Computed values

Formula	Symmetry	System	Theory	Result	experiment
PbHgSeTe	P63mc	-	PBE+D3(BJ)	ΔEf -0.08 eV per atom	-
TaW2MoS8	P3m1	-	optB88-vdW	V/N 18.8 Å^3/atom	-
Al1 Ga1 In1 N3	Cm	+2.4% (010) biaxial strain, out-of-plane dimension fixed	HSE06@PBE	calculated bandgap 1.87 eV	-
Ni2PClBr2	-	sheet, -3% uniaxial strain in its plane, at right angles to a shortest lattice vector	MACE-MPA-0 (machine-learned potential)	E_strain 2.303 meV per atom; uniaxial stress (tension positive) -0.932 N/m	-
S1 Se1 W1	Cm	-2% equibiaxial strain in (001)	PBE+D3(BJ)	calculated bandgap 0.96 eV	S1 Se1 W1 (P3m1): optical gap = 1.84 eV (film, 1 layer, photoluminescence band centre)
Cl5 Re2 S4	P1	-	r2SCAN+rVV10	ΔEf -0.56 eV per atom	-
Bi2 Te3	-	atomically thin sheet	PET-OMAD-S (machine-learned potential)	ΔEf -0.21 eV per atom	-
Ag1 Ru2 Ta1	Fm-3m	-	RPBE	calculated bandgap 0.00 eV	-
cinnabar (HgS)	-	-	PBEsol+D3(BJ)	electron effective mass m* 0.63 m_0	HgS (β, F-43m): electron mass = 0.028 m_e
Na3 P1 S4	I-43m	uniaxial strain ε = +3% along [111]	HSE06@PBE	calculated min. direct gap 3.290 eV	unstrained Na3 P1 S4 (P-421c): band gap = 4.05 eV (powder, UV-vis diffuse reflectance)
ordered Si0.25Ge1.75Mo	Pm	+4.5% (001) biaxial strain, out-of-plane dimension fixed	PBEsol	N(E) within ~0.4 eV of EF 0.183 states/eV per atom; E_strain 70.10 meV per atom; mean biaxial stress (tension positive) 14.77 GPa	-
ZrTi2Ni9	R-3m	-	PBE	V/N 12.2 Å^3/atom	-